{"compound": "A-type La2O3", "experiment": "band gap = 6.0 eV (approximate), density = 6.51 g/cm³ (hexagonal, X-ray); La2O3 (C-form, Ia-3): optical gap = 5.6 eV (film, onset of strong absorption, UV absorption edge)", "method": "HSE06", "calculated least direct gap [eV]": 5.40, "calculated band gap with spin-orbit coupling [eV]": 5.26, "density [g/cm³]": 6.62, "energy above competing phases [meV/atom]": 19}
{"compound": "Al3SbTe6", "space_group": "P-31c", "method": "HSE06", "calculated least direct gap [eV]": 2.28, "calculated band gap with spin-orbit coupling [eV]": 2.02}
{"compound": "Ba4C7", "space_group": "P212121", "method": "HSE06", "calculated least direct gap [eV]": 1.83}
{"compound": "Mg2Si", "space_group": "Fm-3m", "experiment": "smallest direct gap = 2.17 eV (roughly, at 77 K, by reflectivity)", "method": "HSE06", "calculated least direct gap [eV]": 2.54}
{"compound": "CrAl3O6", "space_group": "R3", "method": "r2SCAN+U", "calculated least direct gap [eV]": 4.08}
{"compound": "Zn4CdTe5", "space_group": "P3m1", "method": "HSE06", "calculated least direct gap [eV]": 1.86, "calculated band gap with spin-orbit coupling [eV]": 1.55}
{"compound": "CaTeF6", "space_group": "Fm-3m", "method": "r2SCAN0", "calculated least direct gap [eV]": 6.77, "density [g/cm³]": 2.92, "energy above competing phases [meV/atom]": 135}
{"compound": "ZnSb2O4", "space_group": "Pbcm", "method": "HSE06", "calculated least direct gap [eV]": 3.10}
{"compound": "Zr2HfCl6", "space_group": "Cm", "method": "HSE06", "calculated least direct gap [eV]": 1.85}
{"compound": "GaOF", "space_group": "Pmmn", "method": "HSE06", "calculated least direct gap [eV]": 5.08, "calculated band gap with spin-orbit coupling [eV]": 5.08}
{"compound": "Ta3O6N", "space_group": "Cc", "method": "HSE06", "calculated least direct gap [eV]": 3.11}
{"compound": "ScMgCu2Sr2Ba2O5TeSeF", "space_group": "P4/nmm", "method": "HSE06+D3", "calculated least direct gap [eV]": 2.46, "calculated band gap with spin-orbit coupling [eV]": 2.29, "energy above competing phases [meV/atom]": 45}
{"compound": "VLi3O4", "space_group": "I-42m", "experiment": "VLi3O4 (Pmn21): optical gap = 3.87 eV (single crystal, UV-visible transmission edge)", "method": "HSE06", "calculated least direct gap [eV]": 5.81}
{"compound": "SnNiO3", "space_group": "R3c", "method": "HSE06", "calculated least direct gap [eV]": 3.11, "density [g/cm³]": 6.83, "energy above competing phases [meV/atom]": 19}
{"compound": "Eu6ClF13", "space_group": "P21/m", "method": "HSE06", "calculated least direct gap [eV]": 0.12}
{"compound": "Ba2Sr2O7", "space_group": "P4/mmm", "method": "HSE06", "calculated least direct gap [eV]": 3.40, "calculated band gap with spin-orbit coupling [eV]": 3.37, "density [g/cm³]": 5.25, "energy above competing phases [meV/atom]": 57}
{"compound": "HfZrFe2Ru2Si2", "space_group": "P-4m2", "method": "r2SCAN", "calculated least direct gap [eV]": 0.60}
{"compound": "TiCu2CaO4", "space_group": "P2/c", "method": "HSE06", "calculated least direct gap [eV]": 3.02, "density [g/cm³]": 4.42, "energy above competing phases [meV/atom]": 41}
{"compound": "Al2BeO4", "space_group": "Imma", "experiment": "Al2BeO4 (chrysoberyl, Pnma): band gap = 9.0 eV (single crystal)", "method": "HSE06", "calculated least direct gap [eV]": 7.00}
{"compound": "ScCu3O6", "space_group": "Ia-3", "method": "r2SCAN+U", "calculated least direct gap [eV]": 0.63}
{"compound": "LuBO3", "space_group": "Pnma", "method": "HSE06", "calculated least direct gap [eV]": 6.61, "calculated band gap with spin-orbit coupling [eV]": 6.60}
{"compound": "SrBa3KSiS4", "space_group": "I-4", "method": "r2SCAN", "calculated least direct gap [eV]": 2.70}
{"compound": "ZnTlB5O10", "space_group": "Ibam", "method": "HSE06", "calculated least direct gap [eV]": 3.99}
{"compound": "Er3O3SeCl", "space_group": "P4/nmm", "method": "vdW-DF-cx", "remark": "4f levels left out", "calculated least direct gap [eV]": 2.26}
{"compound": "CdF2·2H2O", "space_group": "C2221", "method": "HSE06", "calculated least direct gap [eV]": 5.75}
{"compound": "ReAgN2", "space_group": "P-6m2", "method": "HSE06", "calculated least direct gap [eV]": 1.80, "calculated band gap with spin-orbit coupling [eV]": 1.12}
{"compound": "AlCaLiN2", "space_group": "Pmc21", "method": "HSE06", "calculated least direct gap [eV]": 3.69}
{"compound": "Ba4As2Te", "space_group": "Cc", "method": "HSE06", "calculated least direct gap [eV]": 1.77, "calculated band gap with spin-orbit coupling [eV]": 1.66}
{"compound": "TiCaTeO6", "space_group": "P312", "method": "HSE06", "calculated least direct gap [eV]": 4.59}
{"compound": "SnPtSbS4Cl3", "space_group": "P-1", "method": "HSE06", "calculated least direct gap [eV]": 2.50}
{"compound": "GaAlB2O6", "space_group": "R-3", "method": "HSE06", "calculated least direct gap [eV]": 7.06, "calculated band gap with spin-orbit coupling [eV]": 7.06, "density [g/cm³]": 4.33, "energy above competing phases [meV/atom]": 12}
{"compound": "PtCdMgO4", "space_group": "Cc", "method": "HSE06", "calculated least direct gap [eV]": 3.06, "calculated band gap with spin-orbit coupling [eV]": 2.97}